Computed values

Calculations on Au7AgCuSn3 [Imm2] (+2.4% uniaxial strain along [010]) with r2SCAN yield a volume of 18.6 Å³ per atom.
Calculations on tetragonal CaGa₂Sb [No. 123] with r2SCAN+SOC yield a volume of 23.0 Å³ per atom.
Calculations on rhombohedral ordered In₀.₄Al₀.₆P [No. 160] (+1% biaxial strain in the (0001) plane) with PBEsol yield a volume of 22.7 Å³ per atom.
With MACE-MPA-0 (machine-learned potential), we obtain for orthorhombic ordered Mg₀.₂₅Cd₀.₇₅Se₀.₇₅Te₀.₂₅ [No. 25] a volume of 24.4 Å³ per atom.
Calculations on hexagonal Ir₂PbGa₂ [No. 194] with vdW-DF3-opt1 yield a volume of 18.6 Å³ per atom.
With PBEsol, we obtain for orthorhombic K₂HfHF₅ [No. 38] a volume of 13.2 Å³ per atom.
Calculations on tetragonal Nb₅Mo₃ [No. 123] with r2SCAN yield a volume of 17.0 Å³ per atom.
With r2SCAN, we obtain for rhombohedral Bi₈Te₃ [No. 166] (at 8 GPa) a volume of 30.8 Å³ per atom.
With PBEsol, we obtain for trigonal In₃Ga₃Sb₂As₄ [No. 156] a volume of 27.5 Å³ per atom.
With PBEsol, we obtain for Sr2AuZn [P21/m] (-1.5% biaxial strain in the (001) plane) a volume of 28.9 Å³ per atom.
With PET-OMAD-S (machine-learned potential), we obtain for rhombohedral SrNiBr₆ [No. 148] a volume of 27.6 Å³ per atom.
With Stillinger-Weber (force field), we obtain for Cd3HgTe4 [Fmm2] a volume of 33.9 Å³ per atom.
With EAM (force field), we obtain for orthorhombic Fe₂PdNi₅ [No. 47] a volume of 11.7 Å³ per atom.
Calculations on ZrGa2-type TiAl₂ (+0.75% biaxial strain in the (100) plane) with PET-OMat-S (machine-learned potential) yield a volume of 16.1 Å³ per atom. As measured, unstrained TiAl2 (Cmmm) has a volume of 16.09 Å³/atom (diffraction).
With r2SCAN+D3(BJ)-ATM, we obtain for monoclinic C₈H₈N₄O₂ [No. 14] a volume of 8.8 Å³ per atom. Measurements on C8H8N4O2 (P21/c) find a volume of 8.95 Å³/atom (100 K, diffraction).
With HSE06+D3(BJ), we obtain for triclinic C₁₂H₈N₂Te₄ [No. 2] a volume of 12.5 Å³ per atom.
With CHGNet 0.3.0 (machine-learned potential), we obtain for tetragonal ordered Cd₀.₂₅Zn₀.₇₅O [No. 115] (-1.5% biaxial strain in the (001) plane) a volume of 13.4 Å³ per atom.
With PET-OMat-S (machine-learned potential), we obtain for Hf2VNi3 [R-3m] a volume of 14.4 Å³ per atom.
Calculations on SbF4 [P1] with r2SCAN+D3(BJ) yield a volume of 14.5 Å³ per atom. When SbF4 (P21/c) is measured, the volume is 15.59 Å³/atom (diffraction).
With PBEsol, we obtain for orthorhombic La₂Pd₃Au₄ [No. 69] (-3% biaxial strain in the (100) plane) a volume of 18.6 Å³ per atom.
Calculations on Ba2Cl3Br [P-3m1] with PBEsol yield a volume of 28.4 Å³ per atom.
Calculations on tetragonal CaTiO₃ [No. 140] (-4.5% biaxial strain in the (001) plane) with PBEsol yield a volume of 10.4 Å³ per atom. As measured, unstrained CaTiO3 (I4/mcm) has a volume of 11.76 Å³/atom (298 K, diffraction).
Calculations on TiNiGa [P-62m] with PBEsol yield a volume of 13.5 Å³ per atom. In experiments on it, the volume is 14.08 Å³/atom (diffraction).
Calculations on orthorhombic In₅GaSb₆ [No. 21] (+3% biaxial strain in the (010) plane) with PBEsol yield a volume of 34.5 Å³ per atom.
With MACE-MPA-0 (machine-learned potential), we obtain for W2CoAg [Pmm2] (at 6 GPa) a volume of 14.5 Å³ per atom.
With rVV10, we obtain for trigonal HfVSn₂S₈ [No. 156] (spins ferromagnetic) a volume of 22.1 Å³ per atom.
With r2SCAN, we obtain for tetragonal Ir₁₂FeCo₂ [No. 87] a volume of 13.8 Å³ per atom.
With MACE-MPA-0+D3(BJ) (machine-learned potential), we obtain for rhombohedral Sc₂AsPO₆ [No. 160] a volume of 14.7 Å³ per atom.
Calculations on trigonal Ru₅Ni₂Sn₄ [No. 156] with r2SCAN yield a volume of 16.2 Å³ per atom.
With HSE06, we obtain for tetragonal MgGa₆Al [No. 123] a volume of 17.9 Å³ per atom.
Calculations on tetragonal Ta₃WO₈ [No. 139] with SevenNet-l3i5 (machine-learned potential) yield a volume of 10.6 Å³ per atom.
Calculations on trigonal Zr₂PtS₆ [No. 162] (-1% biaxial strain in the (0001) plane) with vdW-DF3-opt1 yield a volume of 21.1 Å³ per atom.